α-titanium(III) oxide / HSE06+D3 / isotropic shear modulus 89.3 GPa / isotropic Young's modulus 235 GPa / isotropic Poisson's ratio 0.316 / elastic constant C11 353 GPa / elastic constant C12 146 GPa / elastic constant C13 154 GPa; vs lab value: shear modulus 94.5 GPa, Poisson's ratio 0.303 (α-Al2O3 type, 300 K, Hill average of single-crystal constants, ultrasonic pulse)
scheelite YLF / revPBE (remark: without LO-TO splitting) / highest zone-center phonon frequency 418 cm-1; vs lab value: highest zone-centre phonon 447 cm⁻¹ (Raman)
hexagonal close-packed osmium / rev-vdW-DF2 / bulk modulus 413 GPa; vs lab value: bulk modulus 380 GPa (hcp, 298 K, annealed)
triclinic BaPd(IO3)4 (P1) / revPBE (remark: it relaxed far from the starting structure) / computed band gap 1.9 eV; vs lab value: band gap 1.97 eV (UV-vis diffuse reflectance)
orthorhombic silver tungstate (Ag2WO4) (Pnn2) / r2SCAN+D3 / computed least direct gap 1.69 eV; vs lab value: optical gap 3.22 eV (at an unstated temperature, on a commercial sample)
zinc-blende InP (F-43m) / PBEsol (remark: of the electrons alone, at long wavelengths) / refractive index 3.40 / birefringence 0.000; vs lab value: refractive index 3.37
1T-zirconium diselenide (P-3m1) / vdW-DF2 (remark: without LO-TO splitting) / highest zone-center phonon frequency 221 cm-1
TbMnO3 (Pnma) / rev-vdW-DF2 (remark: 4f moments left out) / spin moment of Mn 3.00 μB; vs lab value: ordered moment 3.95 μB (for Mn, the largest moment in an elliptical cycloid, at 12 K, by neutron diffraction, on a powder)
orthorhombic cesium bismuth selenide (CsBi3Se5) (Pnma) / LDA / volume 31 Å³/atom; vs lab value: volume 32.86 Å³/atom (293 K, diffraction)
Cu2MnAl Heusler alloy / HSE06+D3 / volume 13 Å³/atom; vs lab value: volume 13.17 Å³/atom (diffraction)
monoclinic LaSbS2Br2 (P21/c) / PBE+D3 / formation energy -1.4 eV/atom
orthorhombic cesium copper iodide (Cs3Cu2I5) (Pnma) / r2SCAN0 / volume 44 Å³/atom; vs lab value: volume 42.61 Å³/atom (diffraction)